* Al4BN4Sb (space group R3m): MACE-MPA-0 (machine-learned potential) lowest optical-branch frequency at the BZ center (negative for an imaginary mode) 48.67 cm^-1
* alpha-carbon tetrafluoride, at a pressure of 1.5 GPa: LDA CBM effective mass 1.34 m0
* TaPd8 (space group I4/mmm): PBEsol lowest optical-branch frequency at the BZ center (negative for an imaginary mode) 113.7 cm^-1
* cubic Be6CdHgTe8 (space group #216): SCAN formation energy from the elements -0.35 eV atom⁻¹
* triclinic C10H14O4Pt (space group #2), biaxial ε_∥ = -0.5%, (001) plane: rVV10 mean atomic volume 9.1 Å3/atom; vs measured: unstrained C10H14O4Pt (P-1): volume 9.54 Å³/atom (200 K, diffraction)
* tetragonal Nb3MoC4 (space group #139): PBEsol mean atomic volume 10.8 Å3/atom
* tetragonal CoNb6 (space group #139), uniaxially strained by +1.5% along [001]: WC average DOS within approximately ±0.2 eV of the Fermi level 1.111 states/eV per atom
* orthorhombic Ca2PdPtAu2Al4 (space group #38): r2SCAN mean atomic volume 19.6 Å3/atom
* YRu2Li3 (space group P6/mmm): rev-vdW-DF2 net magnetization 0.10 μB/atom
* monoclinic IrSnSe4 (space group #10): rev-vdW-DF2 formation energy from the elements -0.31 eV atom⁻¹
* tetragonal zinc aluminum telluride (ZnAl2Te4) (space group #111): HSE06 formation energy from the elements -0.60 eV atom⁻¹
* UCu2P2 (space group P-3m1), +2.25% biaxial strain in the (10-10) plane: PBEsol spin polarization near E_F 99.16 %, direction-averaged in-plane stress σ_ip (positive for tension) 5.182 GPa
* hexagonal CsPbSb (space group #186): optPBE-vdW harmonic mean of the directional hole effective masses 0.355 m0, G_Hill 9.38 GPa, VRH Young's modulus 23.95 GPa, C11 29.25 GPa, C12 13.73 GPa
* 6H-silicon carbide, [1-100]–[11-20] shear strain: +1.5%: SCAN absorption edge at α = 10 μm⁻¹ 5.037 eV, 589 nm reflectivity 20.49 %, RI at 589 nm 2.654, 589 nm extinction coefficient 0.000, RI at 193 nm 3.967, 193 nm extinction coefficient 1.241; vs measured: unstrained SiC (α, 6H, P63mc): refractive index 2.67
* orthorhombic MnCoNi2 (space group #47), +1.5% biaxial strain in (001), no Poisson relaxation: r2SCAN+rVV10 net magnetization 0.00 μB/atom
* La2Te2S (space group R-3m): HSE06+D3 calculated min. direct gap 1.900 eV
* TiPdNiAl (space group P-6m2), -1% biaxial strain in the (10-10) plane: EAM (force field) mean atomic volume 16.1 Å3/atom
* PbZn4Te5 (space group R-3m), at 1 GPa: r2SCAN (remark: doubtful) average DOS within approximately ±0.2 eV of the Fermi level 0.236 states/eV per atom
* Mg8SSe7 (space group P3m1), -4.5% biaxial strain in the (0001) plane: PBEsol harmonic mean of the directional hole effective masses 0.631 m0, strain energy per atom 26.59 meV atom⁻¹, direction-averaged in-plane stress σ_ip (positive for tension) -3.833 GPa
* orthorhombic PuPb (space group #65): PBEsol+SOC net magnetization 2.73 μB/atom
* cubic In3S4 (space group #227), biaxial ε_∥ = -1%, (001) plane: AM05 average DOS within approximately ±0.4 eV of the Fermi level 0.333 states/eV per atom
* rhombohedral Rb4HgP2 (space group #166): PBEsol calculated band gap 0.76 eV
* monoclinic Li2CrBr4 (space group #12), same cell size and shape as Li2CrCl4: PBEsol net magnetization 0.00 μB/atom
* Ni2Pd4Cu3In3 (space group P3m1): SevenNet-l3i5 (machine-learned potential) formation energy from the elements -0.21 eV atom⁻¹